Computed values

Formula	Space group	System	Method	Remark	Volume [Å³ per atom]	experiment
Ti₂SiGeO₈	I4̄m2	-	r²SCAN+D3(BJ)-ATM	-	10.0	-
Fr₂Tl₂I₃Br	Pm	-	r2SCAN	-	50.3	-
V3Mo5	P4/mmm	at 4 GPa	r²SCAN+rVV10	-	14.3	-
CrCu₅	Cmmm	-	PBEsol	not the ground state	11.8	-
AgAl₂O₃Cl	Cm	-	r2SCAN	-	14.6	-
KAgN₂S₆	R3m	-	PBEsol	-	21.1	-
Cd₃Mg₂S₄Se	R3m	-	PBEsol	-	24.5	-
TaPd₂	C2/m	-	PET-MAD-S 1.6 (machine-learned potential)	-	15.5	TaPd2 (Immm): volume = 15.36 Å³/atom (diffraction)
YClI₂	C2/m	-	PET-OMat-S+D3(BJ) (machine-learned potential)	-	39.2	-
CrNiIrPt	Pmmm	-	r2SCAN	-	13.3	-
Cs₂AcLaSeS₃	Pm	-	BLYP	-	37.3	-
BaCo2F6	P-31m	+2.4% uniaxial strain along [11-20]	r2SCAN	-	15.7	-
SeTe₂	P1	(001) biaxial strain, ε = -1%	LDA	-	28.3	-
Nb₃IrRu₂	P4/mmm	-	HSE06	-	15.7	-
SnSi₄	Imm2	-	r2SCAN	-	22.7	-
Cd₂HgZnTe₄	Cm	-	PBEsol	-	32.6	-
VHfS₄	P6̄m2	-	r²SCAN+D3(BJ)	-	19.9	-
cuprous oxide	Pn3̄m	+1.5% uniaxial deformation along [111]	N12	-	12.8	unstrained Cu2O (Pn-3m): volume = 12.97 Å³/atom (diffraction)
CaFAt	P4/nmm	-	r²SCAN+D3(BJ)-ATM	-	25.6	-
Mg2Zn3S4Te	R3m	+0.75% biaxial strain in the (0001) plane	r2SCAN	-	22.8	-
CdGa₄P₄Se	R3m	+0.5% uniaxial deformation along [0001]	r²SCAN+SOC	-	21.7	-
lithium arsenide	Pm3̄n	-	r2SCAN	-	14.6	Li3As (P63/mmc): volume = 16.27 Å³/atom (diffraction)
ZrVRu₂	Fm3̄m	-	TM	-	15.3	-
AlB₃P₂As₂	P3m1	-	LDA	-	14.1	-